DFT results

HSE06@PBE run on LiNbO3-type lithium tantalate, under biaxial strain of -4.5% in the (0001) plane, other dimensions fixed finished: computed band gap Eg = 5.9 eV [measured: unstrained LiTaO3 (R3c): band gap = 4.5 eV (UV absorption edge)]
PBE+D3(BJ) run on BiAsSTe2 in R3m (remark: doubtful: the gap is so narrow that the bands may be crossed or inverted) finished: computed band gap Eg = 0.1 eV
GGA-PBE run on Sn4Se3Te in R-3m, at the lattice parameters of Pb4Se3Te finished: computed band gap Eg = 0.0 eV
r²SCAN run on Cu2AuAl in Fm-3m, at 7.5 GPa finished: computed band gap Eg = 0.0 eV
HSE06@PBE run on Al4MgZnO8 in F-43m, -1% biaxial strain in the (111) plane finished: computed band gap Eg = 6.2 eV
GLLB-SC run on GeBiSbS4, atomically thin sheet finished: computed band gap Eg = 1.9 eV
GGA-PBEsol run on platinum iridium silicide (Pt3Ir5Si4) in P3m1 finished: computed band gap Eg = 0.0 eV
PBE+D3 run on Sb2Ga2P3As in Pm finished: computed band gap Eg = 0.0 eV
HSE06@PBE run on silica in Fddd, (001) plane strained biaxially by +0.5% finished: computed band gap Eg = 7.5 eV [measured: unstrained SiO2 (hexagonal, P3121): band gap = 8.9 eV (direct)]
PBE0 run on WMoSe4 in P-3m1, on the lattice of WMoS4 finished: computed band gap Eg = 1.4 eV [measured: Mo0.5W0.5Se2 (monolayer, P63/mmc): optical gap = 1.63 eV (monolayer, 12 K, photoluminescence)]
GGA-PBEsol run on SrCaCu2O4 in P4/mmm finished: computed band gap Eg = 0.0 eV
PBE0@PBE run on indium gallium nitride (InGaN2) in P3m1, (11-20) plane strained biaxially by -1.5% finished: computed band gap Eg = 1.8 eV [measured: In0.5Ga0.5N (alloy, wurtzite, P63mc): band gap = 1.75 eV (film, 295 K, optical absorption)]